Q: What does HSEsol give for NiAs-type niobium monosulfide [P6$_{3}$/mmc] (NiAs-type input structure)?
A: The computed VBM–CBM gap is 0.00 eV.

Task: estimate the HSE06@PBE result for SnAl$_{2}$ZnN$_{4}$ [Pm] (+2% biaxial strain in (001), no Poisson relaxation).
Answer: computed VBM–CBM gap 2.02 eV

Q: What does hybrid DFT (HSE06) give for TaYN$_{2}$O [P2$_{1}$/c]?
A: The computed VBM–CBM gap is 2.74 eV.
Experimentally, TaYN2O (alloy, Pnma) has a band gap of 2.1 eV (diffuse reflectance).

Task: estimate the hybrid DFT (HSE06) result for Ir2CdGa [Fm-3m].
Answer: computed VBM–CBM gap 0.00 eV

Task: estimate the HSE06+D3 result for Tl2O2ClBr [Pmm2].
Answer: computed VBM–CBM gap 1.81 eV

Task: estimate the HSEsol result for WCrB$_{4}$ [P6/mmm].
Answer: computed VBM–CBM gap 0.00 eV

Q: What does HSEsol give for ZnSc2SnN4 [Pm]?
A: The computed VBM–CBM gap is 1.92 eV.

Q: What does HSEsol give for In$_{2}$Pu [Cmmm] (ε$_{biax}$ = +0.75% in the (100) plane) (remark: not the ground state)?
A: The computed VBM–CBM gap is 0.00 eV.

Q: What does DFT (PBEsol) give for AlGa$_{2}$NiIr$_{2}$Ti$_{3}$ [Amm2]?
A: The computed VBM–CBM gap is 0.00 eV.

Task: estimate the hybrid DFT (HSE06) result for niobium digermanide [I4/mmm] (ε$_{biax}$ = +0.75% in the (001) plane).
Answer: computed VBM–CBM gap 0.00 eV
When unstrained NbGe2 (phase not stated) is measured, the band gap is 0 eV (metallic, no gap).

Q: What does PBEsol+DMFT give for GaCoVRu [F$\bar{4}$3m]?
A: The computed VBM–CBM gap is 0.00 eV.

Q: What does r²SCAN+rVV10 give for C$_{11}$H$_{24}$Cl$_{6}$Al$_{2}$Te$_{2}$ [P$\bar{1}$]?
A: The computed VBM–CBM gap is 4.45 eV.

Q: What does B3LYP give for chalcopyrite ZnSiAs2 [I-42d] (+3.6% uniaxial strain along [001], other dimensions held)?
A: The computed VBM–CBM gap is 2.00 eV.
Measurements on unstrained ZnSiAs2 (chalcopyrite, I-42d) find a band gap of 1.7 eV (298 K).

Q: What does PBEsol+DMFT give for CaNiN [P4/mmm] (-0.8% uniaxial strain along [001])?
A: The computed VBM–CBM gap is 0.00 eV.

Task: estimate the hybrid DFT (HSE06) result for cubic zirconium nitride.
Answer: computed VBM–CBM gap 0.00 eV
When ZrN (Fm-3m) is measured, the band gap is 0 eV (a metal, no gap).

Q: What does vdW-DF give for cubic GeTe [Fm-3m] (at 2 GPa)?
A: The computed VBM–CBM gap is 0.51 eV.
As measured, GeTe (distorted rock salt, R3m) at ambient pressure has a band gap of 0.6 eV.